{"compound": "InSbO4", "space_group": "P21/c", "system": "temperature: 300, bands: hse06, carriers: electrons, doping: 19", "method": "phonons at Γ and the response to a field (r²SCAN)", "AMSET input static dielectric constant ε0": 11.8, "effective phonon energy for polar optical scattering [meV]": 60}
{"compound": "(110)-oriented La3InO6 surface", "space_group": "#36", "method": "DFT-r2SCAN", "γ_surf [J m⁻²]": 0.80}
{"compound": "CuSbTe2", "space_group": "#62", "system": "temperature: 300, bands: hse06, carriers: holes, doping: 19", "method": "strained cells' stresses (r²SCAN)", "longitudinal elastic constant cl (input to AMSET) [GPa]": 63}
{"compound": "PtSi2P2", "space_group": "#15", "method": "DFT-r2SCAN", "calculated E_gap [eV]": 0.00}
{"compound": "NaGaSb4", "space_group": "#62", "system": "temperature: 300", "method": "Boltzmann equation in PET-MAD, on a structure that the potential relaxed and DFT didn't", "average lattice thermal conductivity at room temperature from the Boltzmann transport equation with a machine-learned potential [W/m·K]": 0.87, "lattice contribution to the thermal conductivity at room temperature, maximum over all directions (Boltzmann transport, machine-learnt potential) [W/m·K]": 1.65, "smallest eigenvalue of κ_lat (ML potential, phonon BTE, T = 300 K) [W/m·K]": 0.48, "max/min LTC anisotropy at room temperature (MLIP-BTE)": 3.44, "Tr(κL)/3 of the isotope-pure crystal at room temperature from the phonon Boltzmann equation with an ML interatomic potential [W/m·K]": 0.87, "phonon ⟨Γ/ω⟩ at room temperature (MLIP, BTE) [%]": 3.40}
{"compound": "CaHfGe2S6", "space_group": "#146", "method": "DFT-r2SCAN", "magnetization M [μB/atom]": 0.00}
{"compound": "Bi2Nb3Te5", "space_group": "#217", "system": "temperature: 600, bands: hse06, carriers: electrons, doping: 19", "method": "phonons at Γ and the response to a field (r²SCAN+rVV10)", "AMSET input static dielectric constant ε0": 27.8, "effective phonon energy for polar optical scattering [meV]": 19}
{"compound": "Bi3IrO7", "space_group": "Cmcm", "method": "DFT-r2SCAN", "B0 [GPa]": 150}
{"compound": "Rh3Ge2", "space_group": "#62", "method": "DFT-r2SCAN", "density [g/cm3]": 9.94, "energy above the convex hull of competing phases [meV atom⁻¹]": 112, "cohesive energy [eV per atom]": 5.22, "DOS at the Fermi level [per eV per atom]": 0.55}
{"compound": "ordered Mg0.5Zn0.5O", "space_group": "#26", "method": "DFT-r2SCAN", "largest squared coupling factor of the longitudinal thickness mode [%]": 14.2, "piezoelectric charge coefficient d33 along the direction of its maximum [pC/N]": 15.5, "largest e33 over all crystal orientations [C m⁻²]": 1.45, "highest e31,f of a substrate-clamped film [C m⁻²]": 1.44, "maximum longitudinal piezoelectric voltage coefficient [mV m/N]": 156.4, "highest thin-film figure of merit for energy harvesting (e31,f²/ε) [GPa]": 26.1}
{"compound": "(101)-oriented alpha-TiO surface", "method": "DFT-r2SCAN", "γ_surf [J m⁻²]": 1.43}
{"compound": "BiMg2O4", "space_group": "#227", "method": "DFT-r2SCAN", "maximum on-site magnetic moment [μB]": 0.16, "magnetic polarization J [T]": 0.00, "Fermi-level spin polarization magnitude [%]": 0.00, "energy by which FM order is favored over the best competing order [meV per magnetic atom]": -7}
{"compound": "Pt2SiS6", "space_group": "#162", "method": "r²SCAN+rVV10", "magnetization M [μB/atom]": 0.00}
{"compound": "SrY3Te4", "space_group": "#166", "method": "r²SCAN+rVV10", "calculated E_gap [eV]": 0.00}
{"compound": "NaVO3", "space_group": "#9", "method": "DFT-r2SCAN", "calculated E_gap [eV]": 2.09, "measured": "NaVO3 (C2/c): band gap 3.1 eV (powder, 295 K, diffuse reflectance)"}
{"compound": "ScCuAl4", "space_group": "#123", "method": "phonons alone in r²SCAN, at 300 K", "electron MFP at room temperature from r²SCAN [nm]": 15.7}